{"formula": "In2Ag", "sg": "P6_3/mmc, no. 194", "xc": "HSE06", "average volume per atom [A^3/atom]": 22.7, "experiment": "In2Ag (I4/mcm): volume 22.17 Å³/atom (diffraction)"}
{"formula": "ZnAuLa", "sg": "P-6m2, no. 187", "xc": "TM", "average volume per atom [A^3/atom]": 22.5}
{"formula": "MgPb2I6", "sg": "C2/m", "xc": "LDA", "average volume per atom [A^3/atom]": 37.6}
{"formula": "molybdenum trichloride", "sg": "R-3c, no. 167", "xc": "PBEsol", "remark": "not the ground state; doubtful: two programs disagree under PBEsol", "magnetic moment per atom [Bohr magnetons per atom]": 0.75}
{"formula": "Zr3C", "sg": "Immm, no. 71", "xc": "LDA", "average DOS within approximately ±0.2 eV of the Fermi level [states/eV per atom]": 0.884, "⟨vF⟩ [10⁵ m/s]": 2.892}
{"formula": "Zr3Ta2", "sg": "Fmmm, no. 69", "xc": "r2SCAN", "average volume per atom [A^3/atom]": 20.9}
{"formula": "PtCo2", "sg": "P-3m1, no. 164", "xc": "SOGGA11", "average DOS within approximately ±0.4 eV of the Fermi level [states/eV per atom]": 1.145, "spin polarisation in the vicinity of the Fermi level [%]": -61.79, "maximum site-projected spin moment [μ_B]": 1.799}
{"formula": "PtPdSi4", "sg": "P4/mmm", "case": "at 15 GPa", "xc": "HISS", "calculated bandgap energy [eV]": 0.00}
{"formula": "SnSi2Ge3", "sg": "I-4m2, no. 119", "xc": "GFN1-xTB (tight binding)", "bulk modulus B [GPa]": 73}
{"formula": "LaSc2NSe2", "sg": "P-3m1", "xc": "HSE06", "heat of formation [eV/atom]": -1.77}
{"formula": "NiV2In3Se6", "sg": "P-62m, no. 189", "xc": "PBEsol", "remark": "doubtful: the cell and its end members may not have kept one structure", "mixing energy relative to InVSe2 and InNiSe2 in the P-6m2 structure [meV atom⁻¹]": 66.06}
{"formula": "ordered AlP0.4Sb0.6", "sg": "I-4m2, no. 119", "xc": "PBEsol", "polycrystalline shear wave velocity [km s⁻¹]": 3.034, "θD from the mean sound velocity [K]": 342.3}
{"formula": "silicon", "sg": "P2_1/m, no. 11", "case": "under 6 GPa", "xc": "PET-OMAD-S (machine-learned potential)", "average volume per atom [A^3/atom]": 19.3, "experiment": "Si (Fd-3m) at ambient pressure: volume 20.02 Å³/atom (diffraction)"}
{"formula": "Ga2CuAsS2", "sg": "I-4m2, no. 119", "xc": "HISS", "calculated bandgap energy [eV]": 1.69}
{"formula": "sulfuryl chloride", "sg": "Fdd2, no. 43", "xc": "vdW-DF-cx", "remark": "without LO-TO splitting", "highest phonon wavenumber at q = 0 (without LO–TO splitting) [cm^-1]": 1333}
{"formula": "In3Ni3Rh3ScY2", "sg": "Imm2, no. 44", "case": "+0.5% isotropic strain within the (010) plane", "xc": "PBEsol", "average volume per atom [A^3/atom]": 16.7}
{"formula": "Ga2La", "sg": "Fd-3m, no. 227", "xc": "r2SCAN", "ρ [g/cm^3]": 7.118, "mean distance to the closest neighbouring atom [angstrom]": 3.006, "lattice parameter along the a axis [angstrom]": 8.039, "⟨d⟩ from the Ga site to its 6 NNs [angstrom]": 2.842}
{"formula": "Cd2RbCsP2", "sg": "P4mm, no. 99", "case": "+1.6% biaxial (001) strain at constant perpendicular cell length", "xc": "PET-MAD-S 1.6+D3(BJ) (machine-learned potential)", "elastic strain energy [meV atom⁻¹]": 3.265, "mean in-plane stress (negative in compression) [GPa]": 1.104}
{"formula": "ZrNiF6", "sg": "R-3m, no. 166", "case": "using the PdZrF6 cell parameters", "xc": "SevenNet-0 (machine-learned potential)", "remark": "doubtful: it relaxed to a cell whose proportions differ from the given one's by over 8%; without LO-TO splitting", "highest phonon wavenumber at q = 0 (without LO–TO splitting) [cm^-1]": 651}
{"formula": "Sc3N2", "sg": "R-3m, no. 166", "xc": "HSE06", "average DOS within approximately ±0.2 eV of the Fermi level [states/eV per atom]": 0.462, "elastic constant C11 [GPa]": 300.2, "elastic constant C12 [GPa]": 80.80, "elastic constant C13 [GPa]": 39.97, "elastic constant C33 [GPa]": 271.2, "elastic constant C44 [GPa]": -48.45}
{"formula": "InAu3", "sg": "Pmm2, no. 25", "case": "using the Au3Ag cell parameters", "xc": "HSE06", "average DOS within approximately ±0.2 eV of the Fermi level [states/eV per atom]": 0.244, "⟨vF⟩ [10⁵ m/s]": 12.10}
{"formula": "PdCa2Se", "sg": "R-3m, no. 166", "xc": "MS2", "remark": "doubtful: it includes the strain energy of another functional's geometry", "heat of formation [eV/atom]": -1.14}
{"formula": "Ta4Nb3HfGe4", "sg": "Amm2, no. 38", "xc": "MACE-MPA-0 (machine-learned potential)", "remark": "doubtful: the cell and its end members may not have kept one structure", "mixing energy relative to HfTaGe and NbTaGe in the I4/mmm structure [meV atom⁻¹]": -5.295}
{"formula": "yttrium borate", "sg": "P2_1/m, no. 11", "xc": "r2SCANh", "calculated minimum vertical band gap [eV]": 6.309}
{"formula": "AgCu5", "sg": "P2/m, no. 10", "xc": "MACE-MPA-0 (machine-learned potential)", "highest Γ-point phonon frequency of the simulation cell [cm^-1]": 225.1}
{"formula": "Li2GaO2F", "sg": "P-3m1", "xc": "r2SCAN", "remark": "doubtful", "mh* (harmonic average over directions) [m₀]": 1.389}
{"formula": "lithium nitride", "sg": "Pm-3m, no. 221", "xc": "r2SCAN", "calculated minimum vertical band gap [eV]": 2.008}
{"formula": "LaCuO3", "sg": "R-3c", "xc": "r2SCAN", "basal-plane ρe-ph at 300 K [uOhm cm]": 28.07, "phonon resistivity ρph parallel to c at T = 300 K [uOhm cm]": 26.73, "total EPC strength λ": 0.404, "mean free path le of conduction electrons at 300 K [nm]": 6.549}
{"formula": "Co3WTi4", "sg": "P4/mmm, no. 123", "xc": "EAM (force field)", "bulk modulus B [GPa]": 146}
{"formula": "AgAu2Mo", "sg": "P4/mmm, no. 123", "xc": "HISS+SOC", "calculated bandgap energy [eV]": 0.00}
{"formula": "Cs4H4TeS3", "sg": "Cm", "xc": "r2SCAN", "average electron effective mass [m₀]": 0.51}
{"formula": "Cs2Sn2Br3Cl2I", "sg": "Amm2", "xc": "LDA", "remark": "doubtful: the cell and its end members may not have kept one structure", "mixing energy relative to Cs2Sn2Cl5I and Cs2Sn2Br5I in the Amm2 structure [meV atom⁻¹]": 5.005}